Calculated properties

Compound	Symmetry	Case	Theory	Remark	Result	expt.
tetragonal Mg₂WPd₉	P4/mmm	neutral palladium antisite on the tungsten site, supercell size: 48 atoms, reference: pure elements	GGA-PBEsol	-	defect formation energy 0.41 eV	-
monoclinic Mg₂Cd₃S₂Se₃	Cm	copper on the magnesium site (next to 1 S and 3 Se), sublattice concentration 1/6	DFT-LDA	doubtful	net spin moment of the cell 0.311 μB; largest spin moment on one atom 0.097 μB	-
TaPt	P4/mmm	-	GGA-PBEsol	-	computed band gap 0.00 eV	TaPt (phase not stated): band gap 0 eV (a metal, no gap)
tetragonal Ta₈W	I4/mmm	-	EAM (force field)	-	bulk modulus 202 GPa	-
tetragonal Y₂Au₂Bi	P4/mbm	-	GGA-PBEsol	-	lowest optical phonon at the zone centre (negative if imaginary) 42.82 cm⁻¹	-
monoclinic Zr₂NbTe₆	C2/m	-	rVV10	-	lowest optical phonon at the zone centre (negative if imaginary) 50.75 cm⁻¹	-
cubic PuTe	Fm3̄m	(110) slab, thickness t = 6.5 Å	HSE	doubtful: it includes the strain energy of another functional's geometry	surface energy 0.18 J/m²	-
tetragonal CsKCl₂F₂	I4mm	barium on the cesium site, sublattice concentration 1/5	GGA-PBEsol	doubtful	computed widest gap near the Fermi level 1.054 eV	-
Bi2Sb2Se3Te3	-	neutral Bi-on-Te antisite (3-fold site) in a sheet, 20-atom cell	r²SCAN	-	net spin moment of the cell 1 μB; largest spin moment on one atom 0.229 μB	-
orthorhombic Co₄Ni	Immm	(001) slab, thickness t = 6.1 Å	HSE	-	computed band gap 0.00 eV	-
tetragonal Nb₅Pd₄Au	P4/mmm	-	PET-OMAD-S (machine-learned potential)	-	volume 15.9 Å³ per atom	-
monoclinic EuI₂	-	(001) slab, thickness t = 7.7 Å	HISS	-	ionization potential 6.14 eV	-
orthorhombic Zr₅FePt₂	Pbam	(010) slab, thickness t = 10.3 Å	rMS-RPBEl	-	computed band gap 0.00 eV	-
Fe3Ni2Cu	C2	-	v2-sregTM	-	density of states within about 0.4 eV of the Fermi level 0.812 states/eV per atom; spin polarisation near the Fermi level -57.78 %; largest spin moment on one atom 2.639 μB	-
orthorhombic KAs	P2₁2₁2₁	-	r²SCAN	-	volume 31.4 Å³ per atom	volume 34.11 Å³/atom (diffraction)
tetragonal VMo₂B₂	P4/mbm	(101) slab, thickness t = 6.9 Å	GGA-PBEsol	-	density of states within about 0.2 eV of the Fermi level 0.618 states/eV per atom	-
hexagonal ScPd₂Ga	P6₃/mmc	(101̄0) slab, thickness t = 11.1 Å	optB88-vdW	-	work function 3.94 eV	-
TiNb3C2N2	I4/mmm	(100) surface, 4.4 Å film	GGA-PBEsol	-	surface energy 1.68 J/m²	-
tetragonal CrNi₅	P4/mmm	(110) slab, thickness t = 8.6 Å	r2SCAN+rVV10	-	work function 4.74 eV	-
monoclinic Ba₂Pt₆SnGe	C2/m	neutral platinum vacancy (site 1 of 2), 30-atom simulation cell	r²SCAN	-	mean outward shift of the defect site's first shell of neighbours -0.006 Å; largest shift of a host atom 0.169 Å	-
hexagonal CrSnO₂	P6₃/mmc	aluminum on the chromium site, sublattice concentration 1/8	HSE	doubtful: it includes the strain energy of another functional's geometry	substitution energy -1.63 eV	-
SrCaNCl	R3m	-	PET-OMAD-S (machine-learned potential)	-	lowest optical phonon at the zone centre (negative if imaginary) 116.5 cm⁻¹	-
tetragonal Ru₄Ir₄Co	I4/mmm	(100) slab, thickness t = 8.0 Å	vdW-DF2	-	net moment 0.09 μB per atom	-
Cu3AsS4	I-42m	Rh substituting for As, 1 in 4	GGA-PBEsol	-	density of states within about 0.4 eV of the Fermi level 0.328 states/eV per atom	-